Simulation summary

compound & space group & system & functional & remark & result & measured \\
\hline
BCHfNi & Cmcm & - & DFT-r2SCAN & the magnetic order is undecided & largest atomic magnetic moment 0.25 μB; spontaneous magnetization 0.09 T; Fermi-level spin polarization magnitude 11 %; lowest energy among non-FM spin configurations, referenced to FM 2 meV per magnetic atom & - \\
O5UV & Pma2 & - & r²SCAN+rVV10 & - & calculated E_gap 0.2 eV & - \\
LiThIr2 & Fm-3m & no spin & DFT-r2SCAN & - & formation energy per atom -0.5 eV/atom & - \\
BrF2Fe & C2221 & - & r²SCAN+U & - & maximum altermagnetic splitting ΔE_max 0.22 eV; mean altermagnetic spin-splitting energy ⟨ΔE⟩ 0.051 eV; E(lowest non-altermagnetic order) − E(lowest altermagnetic order) 26.4 meV per magnetic atom & - \\
F6MgSi & P312 & - & DFT-HSE06 & - & mean atomic volume 16 Å^3/atom & - \\
AgI4Na2 & C2/m & - & DFT-r2SCAN & - & mean atomic volume 37 Å^3/atom & - \\
FeO6Pb2Ta & Amm2 & - & r²SCAN+U & - & mass per unit volume 9.46 g/cc; decomposition energy ΔEd (compound minus competing phases) 25 meV per atom & - \\
CsCl-type HgMn & - & - & DFT-r2SCAN & - & formation energy per atom 0.0 eV/atom & formation enthalpy = -1 kcal/mol \\
Rb2S2Sr & Ibam & - & DFT-r2SCAN & - & formation energy per atom -1.6 eV/atom & - \\
BaN2Zr & P4/nmm & - & DFT-HSE06 & - & calculated lowest direct bandgap 2.07 eV & smallest direct gap = 1.99 eV (298 K, diffuse reflectance) \\
Cr3Si-type PtTi3 & - & - & DFT-PBE & - & net magnetization 0.0 μB/atom & - \\
Al2MnTe4 & I-4 & - & r²SCAN+rVV10 & - & mean atomic volume 31 Å^3/atom & - \\
CoAs2O6 & P-31m & - & r²SCAN+U & - & shear modulus G 86 GPa; E 221 GPa & - \\
CdClNZn & Pnma & - & DFT-r2SCAN & - & calculated E_gap 2.0 eV & - \\
BaBi2NiO6 & P21 & - & r²SCAN+U & - & mass per unit volume 8.41 g/cc; decomposition energy ΔEd (compound minus competing phases) 51 meV per atom & - \\
elpasolite Cs2F6NaTl & - & - & DFT-PBE & - & formation energy per atom -2.5 eV/atom & - \\